## tetragonal BaTiO3 in P4mm, ion: Cu, by: interstitial, directions: 1
a learned potential (on structures that it relaxed and DFT didn't) results
ML-potential diffusion barrier for interstitial copper along the most favourable path: 0.927 eV

## Lu16V15O60(AsO4) in I-4m2, tetragonal
r2SCAN results
formation enthalpy: -3.2 eV atom⁻¹

## BaAg3Te3 in P63/m, elements: Ag and Ba
r2SCAN results
energy cost of the most favourable interchange of one silver atom and one barium atom: 0.74 eV

## SrTcO3 in Pnma
r2SCAN results
maximum local moment m_max: 1.50 μB
magnetization: 0.00 T
ferromagnetic stabilization energy relative to the lowest competing magnetic order: -347 meV per magnetic atom
measured: ordered moment = 2.13 μB (for Tc, at a low temperature)

## Li2Tb2Ni15 in R-3m, rhombohedral
r2SCAN results
remark: 4f moments left out
net magnetic moment μ: 0.3 μB/atom

## Ca3TeO6 (tricalcium tellurate) in R-3, rhombohedral
r2SCAN results
computed E_gap: 3.8 eV

## (100) rock-salt zirconium(IV) carbide surface
LDA results
surface energy σ: 2.0 J/m²
measured: ZrC (Fm-3m): mean surface energy = 0.9 J/m²

## columbite-type magnesium metavanadate, Cu interstitial (Cu_{i})
r2SCAN results
volume occupied by a single inserted Cu atom: 36.1 Å³
net cell magnetic moment change ΔM for one added Cu atom: 1 μB

## SrAlTaO5 in C2/c, monoclinic
HSE06 results
computed Eg^dir: 5.63 eV
computed band-gap energy (incl. SOC): 5.47 eV

## HfTiCu in P4/nmm, (001) surface
r2SCAN results
Ead of H using r²SCAN: -0.94 eV
Ead of S using r²SCAN: -4.51 eV
r2SCAN-calculated ΔΔE_ads(H − S): 3.57 eV

## (10-11) HfTi2 surface in P6/mmm, hexagonal
r2SCAN results
work function φ: 3.9 eV

## Lu2UO6 in Immm
r2SCAN results
modulus of rigidity (G): 79 GPa
Young's modulus of elasticity: 210 GPa